compound, symmetry, case, theory, calculated band gap [eV], lab value
monoclinic GaAl2BP4, Cm, -, HSE06@PBE, 1.44, -
6H-SiC, -, relaxed from P63mc polymorph 1, DFT-PBEsol, 1.91, "band gap = 3.02 eV (6H, 298 K)"
orthorhombic Cd2Zn3Se4Te, Imm2, -, HSEsol, 1.27, -
cubic ordered Al0.25In0.75P, P-43m, [110] axis strained uniaxially by +2%, GW (G₀W₀@PBEsol), 1.68, "Al0.25In0.75P (alloy, P63mc): band gap = 2.05 eV (nanostructure, 300 K, cathodoluminescence)"
orthorhombic KNbO3, Amm2, -, DFT-r2SCAN, 2.31, -
monoclinic ordered Mg0.25Zn0.75O, Pm, -, HSE06@PBE, 3.10, "Mg0.25Zn0.75O (alloy, P63mc): band gap = 3.83 eV (film, optical absorption)"
zincblende AlSb, -, -, PBE0, 2.46, band gap = 1.6 eV (300 K)
rhombohedral Sc2PbHfO6, R-3, P = 3 GPa, DFT-HSE06, 4.42, -